According to r2SCAN, TcO(PO4) (P4/n) has a shear modulus of 30 GPa and a Young's modulus E of 72 GPa. At the r2SCAN level, Fe2P-type Pt<sub>2</sub>Ge shows an E<sub>f</sub> of -0.36 eV atom⁻¹. At the r2SCAN+rVV10 level, ZrTiSi<sub>4</sub>B<sub>8</sub>H<sub>32</sub>F<sub>16</sub> (C222) shows a magnetic moment per atom of 0.00 μB/atom. According to r2SCAN+rVV10, InLaSb (P4/nmm) (no spin) has an E<sub>f</sub> of -0.97 eV atom⁻¹. At the r2SCAN+rVV10 level, Mo<sub>2</sub>V<sub>2</sub>K<sub>2</sub>SiO<sub>12</sub> (P2<sub>1</sub>2<sub>1</sub>2<sub>1</sub>) shows an E<sub>f</sub> of -2.48 eV atom⁻¹. At the r2SCAN level, Ir<sub>3</sub>Fe (Pm-3m) shows a compression modulus of 307 GPa. At the HSE06 level, HfBe2C2 (P-3m1) shows an E<sub>f</sub> of -0.53 eV atom⁻¹. According to r2SCAN, Ti<sub>6</sub>N (P-31m) has a ρ of 4.65 g/cm³, a cohesive energy of 5.30 eV atom⁻¹ and a density of states at the Fermi level of 0.754 per eV per atom. According to r2SCAN, ZnCu<sub>2</sub>SiTe<sub>2</sub>Se<sub>2</sub> (C2) has a r2SCAN-calculated ε<sub>inf</sub> of 9.77. According to an optimally tuned hybrid (PBE-based, with a spin-orbit correction), Hf3SiS8 (C2/m) has a computed optimally tuned hybrid-functional separation between the lowest direct gap and the fundamental gap of 0.00 eV. At the r2SCAN level, RhZrSb (Pnma) shows a ρ of 9.15 g/cm³, an energy relative to the most stable decomposition products of 235 meV atom⁻¹, a cohesive energy of 5.46 eV atom⁻¹ and a density of states at the Fermi level of 0.08 per eV per atom. At the HSE06 level, La<sub>5</sub>NaSi<sub>12</sub>O<sub>2</sub>N<sub>20</sub> (P4) shows an E<sub>f</sub> of -1.45 eV atom⁻¹. At the r2SCAN level, rhombohedral KNbO3 (R3m) shows a ρ of 4.59 g/cm³, an energy relative to the most stable decomposition products of -65 meV atom⁻¹ and a cohesive energy of 5.94 eV atom⁻¹. In experiments on KNbO3 (rhombic, Amm2), the density is 4.64 g/cm³. At the r2SCAN level, Al3CrO6 (R3) shows a computed energy gap of 3.62 eV. At the r2SCAN level, CsLiMg2O3 (Ama2) shows an E<sub>f</sub> of -2.29 eV atom⁻¹. According to LDA, HfSc<sub>3</sub>C<sub>3</sub> (I4<sub>1</sub>32) (remark: the magnetic order is undecided) has a largest site-resolved magnetic moment of 0.03 Bohr magnetons, a net magnetization of 0.05 T and an abs((N_↑ − N_↓)/(N_↑ + N_↓)) at E<sub>F</sub> of 30 %. According to a fit to the RPA's screening (on r2SCAN's bands), LuBaHO<sub>2</sub> (P3<sub>2</sub>21) has a range-separation parameter of 1.36 Å⁻¹. At the r2SCAN+rVV10 level, Zn<sub>4</sub>CaS<sub>5</sub> (P2<sub>1</sub>3) shows a computed energy gap of 2.83 eV. At the r2SCAN level, monoclinic Lu2O3 (C2/m) shows a compression modulus of 171 GPa. In the lab, Lu2O3 (Ia-3) shows a bulk modulus of 161 GPa (powder, sonic resonance). According to HSE06, Be<sub>8</sub>BCl<sub>3</sub>F<sub>16</sub> (P6/m) has a computed E<sub>g</sub>^dir of 6.35 eV. According to r2SCAN, Ga<sub>3</sub>Zr (I4/mmm) has a shear modulus of 63 GPa and a Young's modulus E of 157 GPa. At the r2SCAN level, Ta<sub>4</sub>Hf<sub>3</sub>Ba<sub>8</sub>O<sub>24</sub> (P-3m1) shows a magnetic moment per atom of 0.00 μB/atom. According to r2SCAN, the (010) surface of W3FeB3 (Cmcm) has a surface energy σ of 3.39 J m-2. According to r2SCAN, CrFeAg<sub>2</sub>Se<sub>4</sub> (R3m) has an E<sub>f</sub> of -0.39 eV atom⁻¹. At the r2SCAN+rVV10 level, orthorhombic bismuth metasilicate (Cmc2<sub>1</sub>) shows a shear modulus of 53 GPa and a Young's modulus E of 133 GPa. According to r2SCAN, NaSrSb (P-62m) has an E<sub>f</sub> of -1.04 eV atom⁻¹. At the HSE06 level, ZrSr<sub>2</sub>GeO<sub>6</sub> (R-3) shows a computed E<sub>g</sub>^dir of 6.06 eV and a computed band gap with SOC of 6.04 eV. According to r2SCAN, Ti<sub>4</sub>Li<sub>2</sub>N<sub>5</sub> (P-3m1) (face: (0 1 6)) has a {016} Wulff area fraction of 33 %. At the r2SCAN level, Ga<sub>3</sub>Sr<sub>2</sub>Ge (Fmmm) shows a magnetic moment per atom of 0.00 μB/atom. According to r2SCAN, Dy3RuGa3(20-1) (C2/m, No. 12) has a work function of 2.99 eV. According to r2SCAN, a (211)-oriented surface of InPt<sub>3</sub>N (Pm-3m) (remark: perhaps lowered by a distortion) has a surface energy σ of 0.17 J m-2. At the HSE06+D3 level, Cs2NaLi4SbTe2 (I4/mmm) shows an E<sub>f</sub> of -1.05 eV atom⁻¹.